DFT results

HSE06 run on ordered Hf0.5Zr0.5Fe2 (space group F-43m), +1% [001] uniaxial strain finished: calculated band gap = 0.0 eV
MACE-MPA-0 (machine-learned potential) run on VSiC2 (space group P3m1) finished: lowest optical phonon at the zone centre (negative if imaginary) = 79.73 cm⁻¹
r²SCAN+rVV10 run on Fe2Pd3Ni3 (space group Pmmm) finished: lowest optical phonon at the zone centre (negative if imaginary) = 122.2 cm⁻¹
r²SCAN run on InGa5B2P8 (space group R3m), -0.8% uniaxial strain along [0001] finished: volume = 19 Å³ per atom
r²SCAN run on ordered In0.75Al0.25Sb (space group P2/m), shear strain of +2.4% between the [100] and [010] directions finished: density of states within about 0.2 eV of the Fermi level = 0.595 states/eV per atom, energy relative to the unstrained cell = 1.115 meV/atom, shear stress = 0.543 GPa
r²SCAN run on CrFe5Zn2 (space group I4/mmm) (remark: doubtful: it relaxed to a cell whose proportions differ from the given one's by over 8%) finished: magnetic moment = 1.2 μB per atom
WC run on MnTcF6 (space group Fm-3m), spin-polarized, FM finished: magnetic moment = 0.2 μB per atom
PET-OMat-S (machine-learned potential) run on Cd4HgSe5 (space group I4/mmm) finished: lowest optical phonon at the zone centre (negative if imaginary) = 26.22 cm⁻¹
r²SCAN run on Mg3Nb2O8 (space group C2/m), -1% [100] uniaxial strain finished: calculated smallest direct gap = 4.910 eV
PET-MAD-S 1.6 (machine-learned potential) run on TaRh3B (space group Pm-3m), on the lattice of HfRh3B finished: shear modulus (Hill average) = 82.63 GPa, Young's modulus (Hill average) = 218.4 GPa, elastic constant C11 = 406.9 GPa, elastic constant C12 = 102.3 GPa, elastic constant C44 = 53.49 GPa, Poisson's ratio (Hill average) = 0.321
r²SCAN+rVV10 run on TaCo (space group Pmma) finished: volume = 14 Å³ per atom
HSE06 run on A15 Ti3Ir, +0.75% [110] uniaxial strain finished: energy relative to the unstrained cell = -6.138 meV/atom, uniaxial stress, positive in tension = -1.142 GPa
PBEsol run on ordered Ba0.8Sr0.2O (space group I4/m) finished: calculated band gap = 2.0 eV
HSE06 run on Ti2Ni12Si7 (space group P-3) finished: density of states within about 0.4 eV of the Fermi level = 0.396 states/eV per atom
HSE06 run on MoNi7 (space group P-6m2), +1% (0001) biaxial strain finished: volume = 11 Å³ per atom
PBEsol run on Fe6TlSn (space group P4/mmm) finished: density = 10.30 g/cm³, mean distance to the nearest neighbour = 2.574 Å, lattice constant a = 4.155 Å, lattice constant c = 6.144 Å, mean distance from the Tl site to its 8 nearest neighbours = 2.605 Å
PBEsol run on AgCuIn2S4 (space group I-42m) finished: lowest optical phonon at the zone centre (negative if imaginary) = 48.04 cm⁻¹, reflectance at 589 nm = 25.00 %, refractive index at 589 nm = 2.754, extinction coefficient at 589 nm = 0.772, refractive index at 193 nm = 2.013, extinction coefficient at 193 nm = 1.888
rev-vdW-DF2 run on ordered Bi2S1.5Te1.5 (space group Cm) (remark: doubtful: it relaxed to a cell whose proportions differ from the given one's by over 8%) finished: volume = 30 Å³ per atom
BEEF-vdW run on C3HBrTe3 (space group P2_1/c), P = 4 GPa finished: volume = 21 Å³ per atom
SCAN run on delta-TaN (space group Fm-3m) finished: density of states within about 0.2 eV of the Fermi level = 0.404 states/eV per atom, mean Fermi velocity = 9.907 10⁵ m/s
GFN1-xTB (tight binding) run on germanium carbide (GeC) (space group P3m1), P = 2 GPa finished: electron effective mass = 0.37 electron masses
SevenNet-l3i5 (machine-learned potential) run on Pd5Si (space group C2/m) (remark: without LO-TO splitting) finished: highest zone-center phonon = 348 cm⁻¹
HSE06 run on CaTiPb2O6 (space group F-43m) finished: formation energy = -2.0 eV per atom
DD-r²SCANH run on CCl3F3Ge (space group C2/m), +3% uniaxial strain along [100] finished: calculated band gap = 9.4 eV
r²SCAN run on CaZnBiSb (space group I4/mmm), +1% (100) biaxial strain finished: volume = 27 Å³ per atom
PET-MAD-S 1.6 (machine-learned potential) run on enargite Cu3AsS4 finished: formation energy = -0.3 eV per atom; vs experimental value: formation enthalpy = -172.2 kJ/mol, or -0.2231 eV/atom (powder, 298 K, EMF)
PBEsol run on MgTi4N5 (space group Immm) finished: density of states within about 0.2 eV of the Fermi level = 0.313 states/eV per atom, shear modulus (Hill average) = 199.8 GPa, Young's modulus (Hill average) = 480.5 GPa, Poisson's ratio (Hill average) = 0.202, longitudinal speed of sound in a polycrystal = 10.28 km/s, transverse speed of sound in a polycrystal = 6.278 km/s
HSE06 run on CrZn3 (space group I4/mmm), no spin (remark: doubtful: it includes the strain energy of another functional's geometry) finished: energy relative to the ferromagnetic start = 1848 meV per Cr atom
PBEsol run on AlIn2Sb3 (space group Imm2), +2% [100] uniaxial strain finished: volume = 26 Å³ per atom
r²SCAN+D3(BJ)-ATM run on monoclinic calcium pyroniobate finished: lowest optical phonon at the zone centre (negative if imaginary) = 62.54 cm⁻¹, mean electronic relative permittivity = 4.477, long-wavelength refractive index (mean over directions) = 2.116; vs experimental value: refractive index = 2.16 (single crystal, middle principal value)
SevenNet-l3i5+D3(BJ) (machine-learned potential) run on Zn3SiSe2F6 (space group P-3m1) finished: elastic constant C11 = 65.44 GPa, elastic constant C12 = 76.34 GPa, elastic constant C13 = 11.26 GPa, elastic constant C33 = 27.24 GPa, elastic constant C44 = -7.45 GPa
r²SCANh run on MgSbF5 (space group P-1), fixed MgAuF5 cell finished: calculated smallest direct gap = 3.547 eV